First-principles data

Q: What does optPBE-vdW give for a marcasite-type RuN2(001) slab (5.3 Å thin film)?
A: The work function is 4.1 eV.

Task: estimate the DFT-HSE06 result for MgLa3Al2 [P-3m1].
Answer: electronic density of states near the Fermi level (within about 0.4 eV) 0.550 states/eV per atom

Task: estimate the DFT-HSE06 result for hydrogen at the oxygen position (H_O) in stishovite (SiO2) [P4_2/mnm] (dopant: H, 12.5%).
Answer: calculated widest DOS gap near the Fermi level E_F 4.003 eV and calculated energy gap between occupied and unoccupied states 0.000 eV
When undoped SiO2 (P42/mnm) is measured, the optical gap is 8.75 eV (single crystal, 290 K, optical absorption threshold).

Q: What does DFT-r2SCAN give for neutral gold on the silicon site (Au_Si) in YAu2Al4Si [P4/nmm] (simulation box of 32 atoms)?
A: The average outward displacement of the defect's nearest neighbors is 0.046 angstrom and the maximum host-atom displacement is 0.077 angstrom.

Q: What does B3PW91 give for LaYO2Te [I4mm]?
A: The cell volume per atom is 21 Å³ per atom.

Task: estimate the SevenNet-l3i5 (machine-learned potential) result for CrIr5 [P-62m].
Answer: bulk modulus K 328 GPa

Task: estimate the DFT-r2SCAN result for CoCuCr2O8 [C2/m] (remark: doubtful: it includes the strain energy of another functional's geometry).
Answer: alloy formation enthalpy from the Cmcm parent compounds CuCrO4 and CoCrO4 -23.28 meV atom⁻¹

Task: estimate the PBEsol+D3(BJ) result for a slab cut parallel to the (100) plane of CaAl2Se4 (thickness ≈ 7 Å, indices referred to the ordered cell, Te substituted for the outermost Se).
Answer: electron affinity χ 3.4 eV

Q: What does DFT-HSE06 give for a neutral cadmium monovacancy (V_Cd) in YbCu4Cd [F-43m] (24-atom simulation cell, with respect to the elemental phases) (remark: doubtful: it includes the strain energy of another functional's geometry)?
A: The defect formation energy is 1.1 eV.

Task: estimate the DFT-PBEsol result for Y4InSe3 [I4/mmm].
Answer: bulk modulus K 74 GPa

Q: What does PET-MAD-S 1.6 (machine-learned potential) give for L12 TaIr3 [Pm-3m]?
A: The cell volume per atom is 15 Å³ per atom.
In experiments on it, the volume is 14.67 Å³/atom (diffraction).

Task: estimate the DFT (LDA) result for MgCr5Se8 [I-4m2].
Answer: electronic density of states near the Fermi level (within about 0.4 eV) 0.313 states/eV per atom, near-E_F spin polarization 97.69 % and highest spin magnetic moment among all atomic sites 3.567 μB

Task: estimate the DFT-r2SCAN result for a UNi2P2(100) slab [I4/mmm] (7.4 Å thin film) (remark: doubtful: the cell isn't fully relaxed).
Answer: electronic density of states near the Fermi level (within about 0.2 eV) 0.806 states/eV per atom, near-E_F spin polarization 36.09 % and highest spin magnetic moment among all atomic sites 2.734 μB

Task: estimate the HSE06+D3(BJ) result for InSb2Te4 [R-3m].
Answer: calculated band gap 0.0 eV

Q: What does r²SCAN+SOC give for a L12 NbRh3(111) slab (4.4 Å thin film)?
A: The electronic density of states near the Fermi level (within about 0.2 eV) is 1.056 states/eV per atom.

Q: What does PET-OMAD-S (machine-learned potential) give for a Ba3SiI2(010) slab [Fddd] (3.5 Å thin film)?
A: The E_surf is 0.3 J/m2.

Q: What does DFT-HSE06 give for the (010) surface of CuP4 [P21/c] (9.7 Å film) (remark: doubtful: it includes the strain energy of another functional's geometry)?
A: The E_surf is 0.6 J/m2.

Task: estimate the DFT-HSE06 result for nitrogen at the sulfur position (N_S) (next to 2 Nb and 1 Ta) in a sheet of HfTaNb2S8 (on 1 of 24 sublattice sites) (remark: doubtful: it includes the strain energy of another functional's geometry).
Answer: substitution energy E_sub 0.3 eV

Task: estimate the DFT-r2SCAN result for a neutral arsenic monovacancy (V_As) (site 4 of 4) in InAl5As6 [R3] (simulation box of 24 atoms) (remark: doubtful).
Answer: net magnetic moment of the simulation cell (spin only) 1.002 μB

Task: estimate the DFT-HSE06 result for YSc4AlN6 [P2/m].
Answer: calculated widest DOS gap near the Fermi level E_F 1.169 eV and calculated energy gap between occupied and unoccupied states 1.169 eV

Task: estimate the DFT-r2SCAN result for a neutral platinum monovacancy (V_Pt) in Rh3Pt [Pm-3m] (in the platinum-rich limit, using a cell of 32 atoms).
Answer: defect formation energy 2.1 eV

Task: estimate the MACE-MPA-0 (machine-learned potential) result for the (100) surface of Y2HfRh2 [P4/mbm] (13.9 Å film).
Answer: E_surf 1.4 J/m2

Q: What does rev-vdW-DF2 give for a sheet of Tl2O [R-3m] (1 layer)?
A: The cleavage energy E_cl is 0.3 J/m2.

Task: estimate the BEEF-vdW result for Au8Al [I4/mmm].
Answer: electronic density of states near the Fermi level (within about 0.2 eV) 0.305 states/eV per atom

Task: estimate the DFT-r2SCAN result for a HfTiSi(010) slab [Pnma] (9.1 Å thin film).
Answer: work function 3.7 eV

Q: What does DFT-PBEsol give for hafnium at the titanium position (Hf_Ti) in MnTiVSe4 [P1] (on 1 of 4 sublattice sites) (remark: doubtful: it relaxed to a cell whose proportions differ from the given one's by over 8%)?
A: The electronic density of states near the Fermi level (within about 0.4 eV) is 0.491 states/eV per atom, the net magnetic moment of the simulation cell (spin only) is 0.059 μB and the highest spin magnetic moment among all atomic sites is 3.784 μB.

Task: estimate the DFT-PBEsol result for a neutral carbon interstitial (C_i) in La2IrPt3Si4 [P-4m2] (40-atom simulation cell, with respect to the elemental phases).
Answer: defect formation energy 2.7 eV

Task: estimate the DFT-PBEsol result for Hf2TaFe [Fmmm] (remark: doubtful: it relaxed to a cell whose proportions differ from the given one's by over 8%).
Answer: magnetic moment 0.1 μ_B/atom

Task: estimate the DFT-HSE06 result for irarsite (IrAsS) [P2_13].
Answer: isotropic aggregate V_P 5.942 km s⁻¹, speed of sound (shear waves, polycrystal) 3.538 km s⁻¹ and elastic-constant Debye temperature T_D 461.8 K

Task: estimate the r²SCAN+SOC result for a BaZn2Al5(010) slab [Immm] (11.0 Å thin film).
Answer: E_surf 0.9 J/m2

Q: What does OFR2 give for neutral zirconium on the hafnium site (Zr_Hf) in ordered Hf0.5Zr1.5SnN [P3m1] (simulation box of 32 atoms) (remark: doubtful)?
A: The electronic density of states near the Fermi level (within about 0.4 eV) is 0.477 states/eV per atom.

Task: estimate the DFT-PBEsol result for FrK2H3 [P-3m1].
Answer: cell volume per atom 25 Å³ per atom